Calculated properties

At the r²SCAN+D3(BJ) level, rhombohedral Sn2O3H2 in R-3, no. 148 (remark: doubtful: the cells may differ in a second way, such as a distortion that only some of them made, so their differences needn't come from the stated change) shows a m_e* of 0.34 m₀.
At the PBEsol level, rhombohedral InScZnO4 in R3m, no. 160 (ε_[1-100] = -3%, uniaxial) shows a m_e* of 0.26 m₀.
According to PBE, trigonal magnesium orthogermanate in P-3m1, no. 164 (+1.6% [11-20] uniaxial strain, lateral dimensions fixed) has a m_e* of 0.37 m₀.
At the PBE+D3 level, tetragonal Cs2BaPbCl6 in P4/mmm, no. 123 (at 6 gigapascals) shows a m_e* of 0.31 m₀.
At the r²SCAN+D3(BJ) level, Sn7ZnO8 in Pmm2 (-1% biaxial strain in the (001) plane) shows a m_e* of 0.42 m₀.
According to LDA, zinc-blende gallium phosphide (ε_[110] = -2%, uniaxial) has a m_e* of 0.29 m₀. Measurements on GaP (F-43m) find an electron mass of 0.25 m_e (n-type, cyclotron mass, B along [100], pulsed-field cyclotron resonance).
At the PBEsol level, a sheet of BiSb3Se3Te3 (+1.2% biaxial strain in its plane) shows a m_e* of 0.10 m₀.
According to r2SCAN, Ba2ZrTiO6 in P4/mmm has a m_e* of 0.69 m₀.
At the PBE level, rhombohedral KBiO2 in R-3m, no. 166 shows a m_e* of 0.35 m₀.
At the LDA level, monoclinic Al2PAs in Cm, no. 8 (remark: doubtful) shows a m_e* of 0.32 m₀.
At the PBEsol level, Hf3Si3N8 in P-6 shows a m_e* of 0.43 m₀.
At the AM05 level, bromargyrite (silver bromide) ((111)-plane biaxial strain: +0.5%) shows a m_e* of 0.20 m₀. Experiment gives unstrained AgBr (Fm-3m) an electron mass of 0.2875 m_e (polaron mass, extrapolated to 0 K, cyclotron resonance).
According to PBE, orthorhombic germanium dioxide in C222_1, no. 20 has a m_e* of 0.50 m₀.
At the PBE level, rhombohedral Mn2HfSnO6 in R3, no. 146 shows a m_e* of 0.34 m₀.
At the GLLB-SC level, rhombohedral Mg2ZrTiS6 in R3, no. 146 shows a m_e* of 1.57 m₀.
At the LDA level, zinc-blende GaSb in F-43m (at 3 GPa) (remark: doubtful) shows a m_e* of 0.02 m₀. As measured, GaSb (F-43m) at ambient pressure has an electron mass of 0.039 m_e.
According to PBE, monoclinic HgMgS2 in Cm, no. 8 has a m_e* of 0.14 m₀.
According to PBE, orthorhombic SnSi2Ge3 in C222, no. 21 has a m_e* of 0.14 m₀.
At the optB88-vdW level, tetragonal HfSn3O8 in I-42m, no. 121 (at 10 gigapascals) shows a m_e* of 0.25 m₀.
At the LDA level, trigonal Zn6S3SeTe2 in P3m1, no. 156 shows a m_e* of 0.12 m₀.
According to PBEsol, monoclinic Zr2SiGe3N8 in Cm, no. 8 has a m_e* of 0.17 m₀.
According to PBEsol, trigonal Sr2PH in P3m1, no. 156 has a m_e* of 1.42 m₀.
According to rSCAN, rhombohedral Cd2Zn3Te5 in R3m, no. 160 has a m_e* of 0.11 m₀.
At the PBE level, Al4SbAs3 in Amm2 shows a m_e* of 0.11 m₀.
According to LDA, trigonal Cd5ZnTe6 in P3m1, no. 156 ((11-20)-plane biaxial strain: +2.25%, cell clamped out of plane) has a m_e* of 0.05 m₀.
According to GFN1-xTB (tight binding), Mo2SSe3 in P3m1 (+2% biaxial strain in the (0001) plane, other dimensions held) (remark: doubtful: it relaxed to a cell whose proportions differ from the given one's by over 8%) has a m_e* of 0.88 m₀.
At the PBEsol level, tetragonal BaSrHfTiO6 in P4/nmm, no. 129 ((001)-plane biaxial strain: -0.75%) (remark: doubtful) shows a m_e* of 0.63 m₀.
At the PBE+D3(BJ) level, trigonal W4S5Se3 in P3m1, no. 156 ((0001)-plane biaxial strain: -1.5%, cell clamped out of plane) shows a m_e* of 0.48 m₀.
According to PBE, monoclinic Mg3Zn2O5 in C2/m, no. 12 has a m_e* of 0.29 m₀.
At the PBE+D3(BJ) level, orthorhombic Cs2HgTe2 in Pbam, no. 55 (keeping the Cs2HgSe2 lattice) shows a m_e* of 0.45 m₀.
According to PW91, rhombohedral barium titanate in R3m, no. 160 (+3% [0001] uniaxial strain, lateral dimensions fixed) has a m_e* of 1.31 m₀. In the lab, BaTiO3 (P4mm) shows an electron mass of 6.5 m_e (n-type).
At the rev-vdW-DF2 level, hexagonal MoSSe in P-6m2, no. 187 (+3% [11-20] uniaxial strain, lateral dimensions fixed) shows a m_e* of 0.62 m₀.